Simulation summary

formula  space group  system  experimental value  functional  remark  computed band gap [eV]
1T-chromium diselenide  -  biaxial ε_∥ = +0.75%, (0001) plane  CrSe2 (1H (trigonal prismatic) monolayer, P63/mmc): band gap = 0.75 eV (monolayer, film, nanostructure, scanning tunneling spectroscopy)  rev-vdW-DF2  -  0.00
tetragonal ordered InP0.6As0.4  I-4m2  -  InP0.6As0.4 (alloy, F-43m): band gap = 0.93 eV (film, 4 K, photoluminescence)  DFT-HSE06  -  1.01
monoclinic Ga3LuO6  Cm  -  -  HSE06@PBE  -  4.27
cubic NiCo3Fe4  Im-3m  -  -  DFT-PBE  -  0.00
tetragonal ordered PbHf0.5Ti0.5O3  P4mm  biaxial ε_∥ = -1%, (001) plane  -  SCAN  -  2.75
breithauptite (nickel antimonide)  -  -2% strain applied along the [0001] axis  -  DFT-PBEsol  -  0.00
fluorite-type Ga2Pt  Fm-3m  biaxially strained by +1.6% in the (001) plane, cell otherwise fixed  unstrained Ga2Pt (CaF2 type, Fm-3m): band gap = 0 eV (a metal, no gap)  DFT-r2SCAN  -  0.00
monoclinic ordered Hf0.25Zr0.5Ti0.25N  C2/m  -  -  rev-vdW-DF2  -  0.00
hexagonal SnSTe  P-6m2  -  -  optB86b-vdW  -  0.00
orthorhombic YInSb2N4  Pmm2  -  -  DFT-PBE  -  0.00
thiospinel zinc thiochromite  -  non-spin-polarized  -  TASK  -  0.00
trigonal ordered In0.375Ga0.375Al0.25As  P3m1  biaxial ε_∥ = -1.2%, (0001) plane  -  optB88-vdW  -  0.00
cubic lithium bismuthide  Fm-3m  -  band gap = 0.7 eV (thermal gap)  SCAN  -  0.41
AuCuSn2  P-3m1  -1.6% biaxial strain in the (0001) plane  -  DFT (LDA)  -  0.00
hexagonal GaBiO3  P63/mmc  in the unit cell of LuGaO3  -  DFT-PBE  doubtful  1.32
K2NiAs2  Cmcm  -  -  DFT-HSE06  doubtful: the step to a band edge, which was taken from another method's bands, may not hold here  1.39
tetragonal SnPbK2F6  P4/mmm  -  -  MS2  -  1.99
Sr2MgWO6  Fm-3m  +2.4% biaxial strain in the (001) plane  unstrained Sr2MgWO6 (phase not stated): optical gap = 3.6 eV (absorption onset, approximate)  HSE06@PBE  -  4.52
tetragonal SnPb3SeTe3  P4/mmm  -  -  DFT (LDA)  -  0.00
orthorhombic ordered W0.75Mo0.25Se2  Pmm2  biaxially strained by +3% in the (010) plane, cell otherwise fixed  -  optB88-vdW  -  0.66
monoclinic ordered Ta0.5Nb0.5As0.25P0.75  C2  -3% strain applied along the [010] axis  -  LAK  -  0.00
gallium(III) telluride (Ga2Te3)  -  2D sheet  -  DFT-HSE06  -  0.00
CuPt-ordered GaP0.5As0.5  -  -  GaP0.5As0.5 (alloy, F-43m): band gap = 2.05 eV  DFT-r2SCAN  -  1.66
Sn2SSe  Pmn21  -1% biaxial strain in the (010) plane  -  GLLB-SC  -  1.00